compound & symmetry & case & method & remark & result & lab value \\
\hline
monoclinic Ge3Sn2SiN8 & No. 6 & +3% uniaxial strain along [100] & PET-OMat-S (machine-learned potential) & - & strain energy per atom 5.847 meV atom⁻¹; longitudinal stress in uniaxial tension (+) or compression (−) 4.703 GPa & - \\
rhombohedral ZrAl2CaO6 & No. 155 & at 4.5 GPa & PBEsol & - & atomic volume 9.6 Å^3/atom & - \\
MoTe2 & - & sheet & revPBE & - & mean in-plane stiffness (2D Young's modulus) 77.16 N/m & - \\
rhombohedral CdZnC2O6 & No. 148 & - & PBEsol & - & theoretical density 4.805 g/cm³; average nearest-neighbor distance 1.472 Å; length of lattice vector a 4.791 Å; c-axis lattice parameter 15.53 Å; avg. NN distance at the Zn site (6 neighbors) 2.095 Å & - \\
rhombohedral TiMg2GeO6 & No. 146 & - & PBE & - & electron effective mass 1.35 m₀ & - \\
tetragonal CdMn5Se & No. 123 & +1.6% biaxial strain in the (001) plane & PET-OMat-S (machine-learned potential) & - & atomic volume 16.3 Å^3/atom & - \\
orthorhombic MoWGe2Si2 & No. 38 & -0.5% biaxial strain in the (001) plane & PET-MAD-S 1.6 (machine-learned potential) & - & atomic volume 14.0 Å^3/atom & - \\
monoclinic Sn3HfO8 & No. 12 & +2.4% biaxial strain in the (001) plane & PBEsol & - & atomic volume 12.5 Å^3/atom & - \\
trigonal ordered AlP0.5As0.5 & No. 156 & +2.4% shear strain between [0001] and [1-100] & PBEsol+D3(BJ)-ATM & doubtful & electron effective mass 0.35 m₀ & - \\
BaMg2P2 & P-3m1 & +2.25% biaxial strain in the (0001) plane, other dimensions held & LDA & - & calculated smallest direct gap 1.764 eV & - \\
delta-TaN & No. 225 & - & LDA & - & DOS within ~0.2 eV of EF 0.399 states/eV per atom & - \\
SnGeSe2 & R-3m & -1% biaxial strain in the (0001) plane & PBEsol+SOC & - & strain energy per atom 1.375 meV atom⁻¹; half-trace of the in-plane stress tensor (compression negative) -0.935 GPa & - \\
TaRuCoAl & P4mm & - & PBEsol & - & length of lattice vector a 3.067 Å; c-axis lattice parameter 5.794 Å; theoretical density 11.21 g/cm³; average nearest-neighbor distance 2.587 Å; shortest Co–X distance (X in the first shell) 2.577 Å; maximum distance from Co to its first-shell neighbors 3.067 Å & - \\
hexagonal ReNbS2Se2 & No. 187 & +3% biaxial strain in the (0001) plane & PBE+D3(BJ) & - & atomic volume 20.2 Å^3/atom & - \\
monoclinic Al3InCd2O8 & No. 8 & +1.5% biaxial strain in the (001) plane & PBE & - & calculated energy gap 1.17 eV & - \\
tetragonal GaInAlN3 & No. 107 & - & SevenNet-l3i5 (machine-learned potential) & - & isotropic shear modulus μ (Hill approximation) 72.93 GPa; aggregate Young's modulus Y (VRH) 191.8 GPa; c11 417.0 GPa; c12 49.20 GPa; c13 102.5 GPa; c33 239.7 GPa & - \\
orthorhombic GaMnTi2Si3 & No. 63 & - & PBE & - & maximum spin magnetic moment on a single atom 1.870 μ_B & - \\
α-Si3N4 & No. 159 & +1.5% biaxial strain in the (0001) plane & GFN1-xTB (tight binding) & - & calculated smallest direct gap 4.892 eV & unstrained Si3N4 (P31c): optical gap 5.6 eV (powder, diffuse reflectance edge) \\
hexagonal Be3GaPBi2 & No. 187 & on the lattice of Be3InPBi2 & PBEsol & - & DOS within ~0.2 eV of EF 0.375 states/eV per atom & - \\
trigonal Zn2MgSe3 & No. 156 & - & HSE06@PBE & - & calculated smallest direct gap 2.350 eV & - \\
rhombohedral Sn2RbKO3 & No. 166 & - & RPBE & doubtful: it includes the strain energy of another functional's geometry & formation energy from the elements -1.29 eV per atom & - \\
tetragonal TeMoO6 & No. 87 & - & PBE & - & theoretical density 4.937 g/cm³; average nearest-neighbor distance 1.903 Å; length of lattice vector a 5.307 Å; c-axis lattice parameter 7.633 Å; avg. NN distance at the Te site (5 neighbors) 1.921 Å & - \\
monoclinic Ge3N2P2 & No. 11 & - & PBEsol & - & lowest optical-branch frequency at the BZ center (negative for an imaginary mode) 48.62 cm-1 & - \\
tetragonal BiZnInS4 & No. 82 & at 0.5 GPa & PBE & - & electron effective mass 0.51 m₀ & - \\
trigonal Cd2MgTe3 & No. 156 & +2.4% uniaxial strain along [11-20], other dimensions held & MACE-MPA-0 (machine-learned potential) & - & strain energy per atom 3.295 meV atom⁻¹; longitudinal stress in uniaxial tension (+) or compression (−) 1.207 GPa & - \\
MoSSe & - & nanosheet, +1% biaxial strain in its plane & Stillinger-Weber (force field) & - & strain energy per atom 2.308 meV atom⁻¹; mean in-plane 2D stress (positive = tensile) 1.209 N/m & - \\
monoclinic ZnFeB8 & No. 12 & - & PBEsol & - & avg. NN distance at the Zn site (12 neighbors) 2.243 Å & - \\
rhombohedral BiSbSeTe2 & No. 160 & - & PET-MAD-S 1.6+D3(BJ) (machine-learned potential) & - & atomic volume 31.7 Å^3/atom & - \\
La3AlC & Pm-3m & +3% biaxial strain in the (001) plane & PBE & - & theoretical density 5.152 g/cm³; average nearest-neighbor distance 2.836 Å; shortest C–X distance (X in the first shell) 2.558 Å; maximum distance from C to its first-shell neighbors 2.679 Å; perpendicular strain ε⊥ along the (001) normal -1.680 % & - \\
cubic Pb3La & No. 221 & - & PBEsol & - & length of lattice vector a 4.881 Å; theoretical density 10.86 g/cm³; average nearest-neighbor distance 3.451 Å & a = 4.89 Å (L1_2) \\
monoclinic ordered Hf0.5Zr0.5Cl4 & No. 3 & +1.5% biaxial strain in the (001) plane & PBE+D3(BJ) & - & maximum distance from Cl to its first-shell neighbors 2.682 Å; perpendicular strain ε⊥ along the (001) normal -0.553 % & - \\
GaAl2P2As & Imm2 & +3% shear strain between [001] and [100] & GFN1-xTB (tight binding) & - & strain energy per atom 2.847 meV atom⁻¹; τ_shear 1.393 GPa & - \\